cubic CdS (space group F$\bar{4}$3m, #216) (+2% uniaxial strain along [111]) was studied in MS2, where its average volume per atom equals 25.6 A^3/atom. As measured, unstrained CdS (F-43m) has a volume of 24.81 Å³/atom (diffraction).
Sc2PCl3 (space group P4/mmm) (+1.5% uniaxial strain along [110]) was studied in PW91, where its average volume per atom equals 23.1 A^3/atom.
antiperovskite Ca$_{3}$PbO (space group Pm$\bar{3}$m, #221) was studied in revPBE+D3(BJ), where its average volume per atom equals 22.1 A^3/atom. Experimentally, it has a volume of 22.77 Å³/atom (diffraction).
BaScIr$_{6}$Si$_{4}$ (space group P6/mmm, #191) (at 6 GPa) was studied in PBEsol, where its average volume per atom equals 16.0 A^3/atom.
TiGeSi (space group F222, #22) (-2% uniaxial strain along [001]) was studied in PET-OMat-S (machine-learned potential), where its average volume per atom equals 15.0 A^3/atom.
Within PBE, HoMn$_{12}$C$_{6}$ (space group R$\bar{3}$m, #166) is found to have an average volume per atom of 9.8 A^3/atom.
AgTaO$_{3}$ (space group Pm$\bar{3}$m, #221) was studied in r2SCAN, where its average volume per atom equals 12.4 A^3/atom. Experimentally, AgTaO3 (R3c) has a volume of 12.10 Å³/atom (diffraction).
MnPtP (space group P-62m) was studied in PBE, where its average volume per atom equals 14.3 A^3/atom.
Within PBEsol, tetragonal BaFe$_{2}$As$_{2}$ (space group I4/mmm, #139) (+1.2% biaxial strain in the (001) plane) is found to have an average volume per atom of 19.2 A^3/atom. Experimentally, unstrained BaFe2As2 (I4/mmm) has a volume of 20.43 Å³/atom (293 K, diffraction).
2H delafossite CuAlO$_{2}$ was studied in r2SCAN, where its average volume per atom equals 9.9 A^3/atom. Measurements on CuAlO2 (P63/mmc) find a volume of 9.99 Å³/atom (diffraction).
Within LDA, Al$_{2}$B$_{2}$N$_{3}$Sb (space group Amm2, #38) (at 2 GPa) is found to have an average volume per atom of 13.4 A^3/atom.
SiGe$_{2}$C (space group P$\bar{4}$m2, #115) (+1% uniaxial strain along [100]) was studied in PET-MAD-S 1.6 (machine-learned potential), where its average volume per atom equals 16.4 A^3/atom.
Within PBE+D3(BJ), BiSbSe$_{3}$ (space group Pnma, #62) is found to have an average volume per atom of 26.9 A^3/atom.
Within PET-MAD-S 1.6 (machine-learned potential), hexagonal perovskite CsMgCl$_{3}$ is found to have an average volume per atom of 28.6 A^3/atom.
β-InSe (space group P6$_{3}$/mmc, #194) was studied in PBE+D3(BJ), where its average volume per atom equals 29.4 A^3/atom.
Within rev-vdW-DF2, WSSe (space group P$\bar{3}$m1, #164) (P-3m1 order with 10% unlike pairs) is found to have an average volume per atom of 19.3 A^3/atom.
Within PBEsol, rock salt ScSe (+2.4% uniaxial strain along [111]) is found to have an average volume per atom of 19.8 A^3/atom. Measurements on unstrained ScSe (Fm-3m) find a volume of 20.09 Å³/atom (diffraction).
Within MACE-MPA-0 (machine-learned potential), MgSnN$_{2}$ (space group Pna2$_{1}$, #33) is found to have an average volume per atom of 14.4 A^3/atom.
In$_{3}$GaO$_{6}$ (space group R3, #146) was studied in LDA, where its average volume per atom equals 11.5 A^3/atom.
Within r2SCAN+D3(BJ), wurtzite BAs is found to have an average volume per atom of 13.5 A^3/atom. Experimentally, BAs (F-43m) has a volume of 13.63 Å³/atom (diffraction).
K2TlScBr6 (space group Fm-3m) (at 2 GPa) was studied in PET-OMat-S (machine-learned potential), where its average volume per atom equals 35.8 A^3/atom.
Within PET-OMat-S (machine-learned potential), CuZnSe$_{2}$ (space group R3m, #160) (-1% biaxial strain in the (0001) plane) is found to have an average volume per atom of 21.9 A^3/atom.
Within PET-OMAD-S (machine-learned potential), TiC (space group P6$_{3}$/mmc, #194) is found to have an average volume per atom of 12.0 A^3/atom. Measurements on TiC (Fm-3m) find a volume of 10.13 Å³/atom (diffraction).
SnSi3 (space group R3m) was studied in SCAN, where its average volume per atom equals 23.4 A^3/atom.
L12 Pt$_{3}$Ga (space group Pm$\bar{3}$m, #221) (-1.5% uniaxial strain along [111]) was studied in PBEsol, where its average volume per atom equals 14.6 A^3/atom. Experiment gives unstrained Pt3Ga (P4/mbm) a volume of 14.76 Å³/atom (diffraction).
HfZrO$_{4}$ (space group C2/m, #12) (+1% biaxial strain in the (010) plane) was studied in PBE, where its average volume per atom equals 11.2 A^3/atom.
GeSiCSn (space group P3m1, #156) was studied in PBEsol, where its average volume per atom equals 18.3 A^3/atom.
TiW (space group Pm$\bar{3}$m, #221) (-1.2% uniaxial strain along [111]) was studied in PBEsol, where its average volume per atom equals 15.5 A^3/atom.
Within optB88-vdW, BaPbSn$_{2}$O$_{6}$ (space group Amm2, #38) is found to have an average volume per atom of 14.7 A^3/atom.
Within PBE, BaCaYAsO$_{6}$ (space group F$\bar{4}$3m, #216) is found to have an average volume per atom of 13.6 A^3/atom.
FeCo$_{3}$Ni (space group R3m, #160) was studied in r2SCAN, where its average volume per atom equals 11.0 A^3/atom.
ZnCdO$_{2}$ (space group P4/mmm, #123) (+3.6% biaxial strain in the (100) plane) was studied in rev-vdW-DF2+U, where its average volume per atom equals 12.0 A^3/atom.